DFT results

## K2WF7 (P1)
r²SCAN+U results
calculated minimum vertical gap between the valence and conduction bands: 2.10 eV

## Ca₂BN₂Br (R3̄m, no. 166)
DFT-HSE06 results
calculated minimum vertical gap between the valence and conduction bands: 4.48 eV
theoretical density: 2.95 g/cm3
ΔE vs. competing phases: -42 meV per atom

## BaH₂ (P4₂/mnm, no. 136)
DFT-HSE06 results
calculated minimum vertical gap between the valence and conduction bands: 2.95 eV

## Na2Hg2O3 (Imm2)
DFT-HSE06 results
calculated minimum vertical gap between the valence and conduction bands: 3.15 eV

## TlPF6 (Fm-3m)
DFT-HSE06 results
calculated minimum vertical gap between the valence and conduction bands: 7.54 eV

## NaScHfO4 (Cmc21)
DFT-HSE06 results
calculated minimum vertical gap between the valence and conduction bands: 4.98 eV

## rock-salt NaCl
DFT-r2SCAN results
calculated minimum vertical gap between the valence and conduction bands: 5.97 eV
experiment: band gap = 8.97 eV

## LiErS2 (R-3m)
DFT-HSE06 results
remark: 4f levels left out
calculated minimum vertical gap between the valence and conduction bands: 3.96 eV

## CaY2SnO6 (P-1)
DFT-PBE results
calculated minimum vertical gap between the valence and conduction bands: 3.66 eV

## SrReO₃N (P4₁, no. 76)
DFT-HSE06 results
calculated minimum vertical gap between the valence and conduction bands: 4.48 eV
calculated band gap with SOC: 4.43 eV
theoretical density: 6.14 g/cm3
ΔE vs. competing phases: 15 meV per atom

## MnUO₄ (R3̄m, no. 166)
r²SCAN+U results
calculated minimum vertical gap between the valence and conduction bands: 1.46 eV

## CsZnAs (P63/mmc)
DFT-HSE06 results
calculated minimum vertical gap between the valence and conduction bands: 1.15 eV

## CsIn₅S₈ (C2/m, no. 12)
DFT-HSE06 results
calculated minimum vertical gap between the valence and conduction bands: 2.38 eV

## OsSbS (P2₁/c, no. 14)
DFT-HSE06 results
calculated minimum vertical gap between the valence and conduction bands: 2.04 eV
experiment: band gap = 1.2 eV (thermal gap, from data above 700 K, resistivity vs temperature)

## Sc₄N₂S₃ (Pnna, no. 52)
DFT-r2SCAN results
calculated minimum vertical gap between the valence and conduction bands: 2.35 eV

## LiLuGeO4 (I-4)
DFT-HSE06 results
calculated minimum vertical gap between the valence and conduction bands: 6.20 eV

## K₂CuAs (Cmcm, no. 63)
DFT-HSE06 results
calculated minimum vertical gap between the valence and conduction bands: 1.92 eV
theoretical density: 3.16 g/cm3
ΔE vs. competing phases: -25 meV per atom

## Si₄BC₄S (P3̄m1, no. 164)
DFT-HSE06 results
calculated minimum vertical gap between the valence and conduction bands: 3.26 eV

## Rb₂MnS₂ (Ibam, no. 72)
DFT-PBE results
calculated minimum vertical gap between the valence and conduction bands: 1.98 eV

## rhombohedral FeF₃
r²SCAN+U results
calculated minimum vertical gap between the valence and conduction bands: 4.15 eV

## LiMoF₄ (P1̄, no. 2)
DFT-r2SCAN results
calculated minimum vertical gap between the valence and conduction bands: 2.51 eV

## Cs₁₉K₅Sn₂₄ (F4̄3m, no. 216)
DFT-HSE06 results
calculated minimum vertical gap between the valence and conduction bands: 1.03 eV

## Cs₄NaCl₃ (Pm3̄m, no. 221)
r²SCAN+rVV10 results
calculated minimum vertical gap between the valence and conduction bands: 0.34 eV

## VOBr₂ (Imm2, no. 44)
HSE06+D3 results
calculated minimum vertical gap between the valence and conduction bands: 2.93 eV
theoretical density: 4.56 g/cm3

## K₂CoMnS₄ (Fddd, no. 70)
DFT-r2SCAN results
calculated minimum vertical gap between the valence and conduction bands: 0.48 eV

## InCl (R3m, no. 160)
DFT-HSE06 results
calculated minimum vertical gap between the valence and conduction bands: 2.23 eV

## Rb3NaO (Pm-3m)
DFT-HSE06 results
calculated minimum vertical gap between the valence and conduction bands: 0.82 eV

## RbInSiSe₄ (I4̄, no. 82)
DFT-HSE06 results
calculated minimum vertical gap between the valence and conduction bands: 2.99 eV

## Hg3Te2Cl2 (I213)
DFT-HSE06 results
calculated minimum vertical gap between the valence and conduction bands: 3.01 eV
experiment: smallest direct gap = 2.82 eV (295 K, absorption edge)

## ZnGeN₂ (I4̄2d, no. 122)
r²SCANh results
calculated minimum vertical gap between the valence and conduction bands: 2.87 eV
theoretical density: 6.13 g/cm3
ΔE vs. competing phases: 8 meV per atom
experiment: ZnGeN2 (Pna21): band gap = 3.42 eV (powder)

## MgBe₂H₆ (F222, no. 22)
r²SCANh results
calculated minimum vertical gap between the valence and conduction bands: 6.39 eV
theoretical density: 0.74 g/cm3

## RbLiPt (P63/mmc)
DFT-HSE06 results
calculated minimum vertical gap between the valence and conduction bands: 1.22 eV